{"compound": "4H-SnS2", "space_group": "P63mc", "system": "carriers: electrons, per-atom: 0.05", "method": "r2SCAN", "Tc at 0.05 e/atom electron doping (r2SCAN) [K]": 8.9, "anisotropic Tc at a doping of 0.05 electrons per atom (r2SCAN) [K]": 8.8, "EPC constant λ at an n-type doping level of 0.05 electrons/atom (r2SCAN)": 0.73, "r2SCAN logarithmically averaged phonon energy ħω_log with 0.05 added electrons per atom [meV]": 20.5}
{"compound": "Li2ThP2", "space_group": "P-3m1, trigonal", "method": "r2SCAN+rVV10", "ρ [g/cm^3]": 4.97, "E_compound − E_competing phases [meV per atom]": -25, "atomization energy per atom [eV atom⁻¹]": 4.55}
{"compound": "Cs3Sb2Br9", "space_group": "P-3m1", "method": "r2SCAN+rVV10", "formation energy [eV atom⁻¹]": -1.35}
{"compound": "spinel MnIn2O4", "method": "HSE06", "theoretical VBM–CBM gap [eV]": 2.34}
{"compound": "LaMo6S8", "space_group": "R-3", "method": "r2SCAN", "bulk modulus [GPa]": 89}
{"compound": "Y2Ge2O7", "space_group": "P43212", "method": "r2SCAN+rVV10", "theoretical VBM–CBM gap [eV]": 4.68}
{"compound": "Mg2InB2", "space_group": "P63/mmc", "method": "r2SCAN", "ρ [g/cm^3]": 4.25, "atomization energy per atom [eV atom⁻¹]": 3.78, "N(EF) [per eV per atom]": 0.204}
{"compound": "WSi2O6", "space_group": "C2/c", "method": "Boltzmann equation in r2SCAN+U", "remark": "without scattering by spins", "κL,max/κL,min at 300 K from the r²SCAN+U phonon BTE": 1.83, "minimum over directions of the lattice thermal conductivity κl at 300 K from Boltzmann transport using r2SCAN with a Hubbard U correction [W/m-K]": 4.22, "Tr(κph)/3 at 300 K from the phonon Boltzmann equation at the r2SCAN+U level [W/m-K]": 5.69}
{"compound": "V2SiO5", "space_group": "Fddd", "method": "r2SCAN+U", "bulk modulus [GPa]": 200}
{"compound": "CuTeCl5", "space_group": "P4/n, tetragonal", "method": "r2SCAN+U+rVV10", "ρ [g/cm^3]": 3.46, "E_compound − E_competing phases [meV per atom]": 31}
{"compound": "SiC", "space_group": "Pbam, orthorhombic", "measured": "SiC (R3m): volume 10.33 Å³/atom (diffraction)", "method": "HSE06", "volume [Å^3/atom]": 10.5}
{"compound": "Sr2CdSb2", "space_group": "Cmc2_1, orthorhombic", "system": "temperature: 300", "method": "r2SCAN+rVV10", "κL along the highest-κ direction at 300 K (r2SCAN, BTE) [W/m-K]": 1.77, "directionally averaged lattice thermal conductivity κl at 300 K for a monoisotopic composition (Peierls–Boltzmann equation, r2SCAN) [W/m-K]": 1.34, "four-phonon scattering fraction for heat-carrying modes at 300 K from the Boltzmann transport equation with r2SCAN [%]": 8.9, "r2SCAN BTE mean free path Λ50 at 50% thermal conductivity accumulation at 300 K [nm]": 19.7, "r2SCAN phonon thermal conductivity in the a direction at 300 K from Boltzmann transport theory [W/m-K]": 1.77, "κ_lat,b (300 K, BTE, r2SCAN) [W/m-K]": 1.06}